ScNbB2 (#31) | DFT-PBE (remark: without LO-TO splitting) | top optical phonon 688 cm⁻¹
(010) NaCoF4 surface (#65), 14.2 Å film | DFT-PBEsol | net moment 0.7 μB per atom
NiAuAg6In4 (#8) | revTPSS | density of states within about 0.4 eV of the Fermi level 0.356 states/eV per atom
ordered Ga0.75Al0.25P (#115), neutral P antisite on the Ga site (P_{Ga}) (site 2 of 2), 32-atom cell | DFT-PBE | mean outward shift of the defect site's first shell of neighbours 0.010 Å | largest shift of a host atom 0.037 Å
Li8SnWO8 (P-1) | MACE-MPA-0 (machine-learned potential) (remark: doubtful: the cell and its end members may not have kept one structure) | energy of mixing from Li4WO4 and Li4SnO4 in the I4/m structure -0.482 meV/atom
TiMo3Te8 (#6) | r2SCAN+D3(BJ) | lattice constant a 6.472 Å | lattice constant b 3.502 Å | lattice constant c 13.41 Å | β of the conventional cell 93.75 °
Li6VBr4Cl4 (#139) | DFT-PBEsol (remark: doubtful: it includes the strain energy of another functional's geometry) | energy of mixing from Li6VCl8 and Li6VBr8 in the Fm-3m structure 11.52 meV/atom
SnSi5 (#119), neutral Si antisite on the Sn site (Si_{Sn}), 30-atom cell | DFT-PBEsol | mean outward shift of the defect site's first shell of neighbours -0.172 Å | largest shift of a host atom 0.173 Å
MgZnSi2N4 (#7) | DFT-PBE (remark: doubtful: it includes the strain energy of another functional's geometry) | energy of mixing from ZnSiN2 and MgSiN2 in the Pna21 structure -4.235 meV/atom
(0001) α-titanium surface, 13.9 Å film | PET-OMat-S (machine-learned potential) | surface energy 1.7 J/m² [observed: Ti (P63/mmc): mean surface energy = 1.7 J/m²]
rock-salt zinc oxide (#225) | DFT-r2SCAN | highest zone-centre vibration of the computed cell 474.7 cm⁻¹
(0001) Al3Ni2 surface (#166), 9.9 Å film | DFT-PBE | work function 4.3 eV
ZrTiO4 (Pmn21), (100) surface, 5.8 Å film | DFT-PBEsol | theoretical band gap 4.1 eV [observed: bulk ZrTiO4 (alloy, Pbcn): band gap = 3.65 eV (diffuse reflectance at room temperature)]
CaGa2P2 (#194) | PBE+D3 | theoretical gap between filled and empty levels 0.153 eV
(100) FeCo2Pd2 surface (#12), 10.9 Å film | DFT-PBEsol | net moment 1.4 μB per atom
MnAsO3 (R3m), (11-20) surface, 5.5 Å film | DFT-PBEsol | net moment 0.8 μB per atom
(110) zinc-blende indium bismuthide surface, 9.5 Å film | DFT (LDA) | theoretical band gap 0.3 eV
K2WCl6 (Fm-3m) | WC (remark: doubtful) | density of states within about 0.4 eV of the Fermi level 0.749 states/eV per atom
GaAl2PAs2 (#156) | SCAN | theoretical band gap 1.6 eV
fcc calcium | DFT-PBE | volume 42 Å³ per atom [observed: volume = 43.63 Å³/atom (299 K, diffraction)]
wurtzite ZnS (P63mc), (11-20) surface, 7.7 Å film | r2SCAN+rVV10 | electron affinity 3.2 eV [observed: ZnS (phase not stated): electron affinity = 3.9 eV (300 K)]
AuCuSnBi (#25), substitutional Pb on the Sn site (Pb_{Sn}) (next to 4 Au and 2 Cu), 12.5% Pb | vdW-DF | density of states within about 0.4 eV of the Fermi level 0.412 states/eV per atom
(11-20) In3GaAlP5 surface (#160), 4.0 Å film | DFT-r2SCAN | surface energy 0.6 J/m²
(001) diamond cubic silicon surface (#227), 5.5 Å film, hydrogen-capped | DFT-PBE | theoretical band gap 2.0 eV [observed: bulk Si (adamantine, Fd-3m): band gap = 1.12 eV (300 K)]